First-principles data

We ran DFT-LDA on tetragonal Cu2Bi2ZrO4Se2 (space group I4/mmm) and found that its calculated band gap is 0.27 eV.
We ran GW (G₀W₀@HSE06) on triclinic C18H10Cl2O2S2 (space group P-1) (at 2 GPa) and found that its calculated band gap is 3.03 eV. Measurements on C18H10Cl2O2S2 (P-1) at ambient pressure find an optical gap of 2.08 eV (295 K, optical spectroscopy).
When tetragonal CsRbWO4 (space group I-4) (keeping the CsRbOsO4 lattice) is calculated with SCAN+rVV10, the calculated band gap is 4.84 eV.
We ran r²SCAN on monoclinic Ca2BiNbO6 (space group C2/m) (uniaxial strain ε = -1% along [010]) and found that its calculated band gap is 2.23 eV.
When an atomically thin sheet of GeSeTe is calculated with WC, the calculated band gap is 0.00 eV.
We ran HSE06+D3(BJ) on NbMoWReSe8 (space group Pmm2) and found that its calculated band gap is 0.00 eV.
We ran PBEsol+D3(BJ) on orthorhombic Cu2CdSiTe4 (space group Ama2) (remark: doubtful: the gap is so narrow that the bands may be crossed or inverted) and found that its calculated band gap is 0.09 eV.
We ran r²SCAN on monoclinic Ru2CuAl6 (space group C2/m) (Immm ordered phase) and found that its calculated band gap is 0.00 eV.
When tetragonal Ba2CuNi3P8 (space group P-4m2) (uniaxial strain ε = -3.6% along [110]) is calculated with HSE, the calculated band gap is 0.00 eV.
We ran vdW-DF2 on Ba4SnGe3O12 (space group P1) (+2% biaxial strain in the (001) plane) and found that its calculated band gap is 2.96 eV.
When antiperovskite Sr3GeO (space group Pnma) (at 6 GPa) is calculated with GGA-PBEsol (remark: doubtful: the gap is so narrow that the bands may be crossed or inverted), the calculated band gap is 0.08 eV.
We ran HSE on In2Ge2O7 (space group Fd-3m) and found that its calculated band gap is 3.17 eV. Measurements on In2Ge2O7 (C2/m) find a band gap of 4.43 eV.
We ran r²SCAN on orthorhombic TiAg6Al5 (space group Cmmm) ((001) plane strained biaxially by +1%) and found that its calculated band gap is 0.00 eV.
When CsYMnCl6 (space group P-31c) is calculated with HSE, the calculated band gap is 5.53 eV.
We ran r²SCAN on AgCO3 (space group R-3c) (+3% biaxial strain in the (0001) plane, other dimensions held) and found that its calculated band gap is 0.00 eV.
When trigonal ordered Zn0.25Cd0.75S0.875Se0.125 (space group P3m1) is calculated with GGA-PBEsol, the calculated band gap is 0.66 eV.
We ran GGA-PBEsol on orthorhombic MoSi2 (space group Pnma) and found that its calculated band gap is 0.00 eV.
We ran DFT-LDA on Hf2NbSe6 (space group C2/m) and found that its calculated band gap is 0.00 eV.
We ran PBEsol+D3(BJ) on rhombohedral BaCu2Si (space group R3m) and found that its calculated band gap is 0.00 eV.
When monoclinic SrCaAgMg (space group P21/m) is calculated with r²SCAN, the calculated band gap is 0.00 eV.
We ran r²SCAN on tetragonal Pb4CdS3Se2 (space group I4/mmm) (uniaxial strain ε = +1.2% along [001]) and found that its calculated band gap is 0.58 eV.
We ran PBEsol+DMFT on cubic Mn2OsSi (space group F-43m) (keeping the Mn2FeSi lattice) and found that its calculated band gap is 0.00 eV.
We ran HSE on monoclinic NaCuIn2Se4 (space group C2) and found that its calculated band gap is 1.34 eV.
When trigonal IrCoCu2Al6 (space group P3m1) is calculated with HSE, the calculated band gap is 0.00 eV.
We ran WC on cubic ErPdAs (space group F-43m) and found that its calculated band gap is 0.00 eV.
When triclinic Y2Ag2MgGa2 (space group P1) (P1 ordered phase) is calculated with DFT-LDA, the calculated band gap is 0.00 eV.
We ran PBEsol+D3(BJ) on orthorhombic CuInSbSe4 (space group Imma) and found that its calculated band gap is 0.00 eV.
When δ-GaSe ([1-100]–[11-20] shear strain: +1.5%) is calculated with GAM, the calculated band gap is 1.09 eV. Measurements on GaSe (P63mc) find a band gap of 3.0 eV (film, 2 layers, 77 K, scanning tunnelling spectroscopy).
We ran GGA-PBEsol on cubic NbCo2Pt (space group Fm-3m) and found that its calculated band gap is 0.00 eV.
We ran WC on AgLa2O3H (space group Immm) and found that its calculated band gap is 0.00 eV.
We ran HSEsol on L10 TiIr (uniaxial strain ε = -1.6% along [110]) and found that its calculated band gap is 0.00 eV. In the lab, unstrained TiIr (phase not stated) shows a band gap of 0 eV (a metal, no gap).
When Fe5Co2Pt (space group R3m) (+1.5% biaxial strain in the (0001) plane) is calculated with HSE, the calculated band gap is 0.00 eV.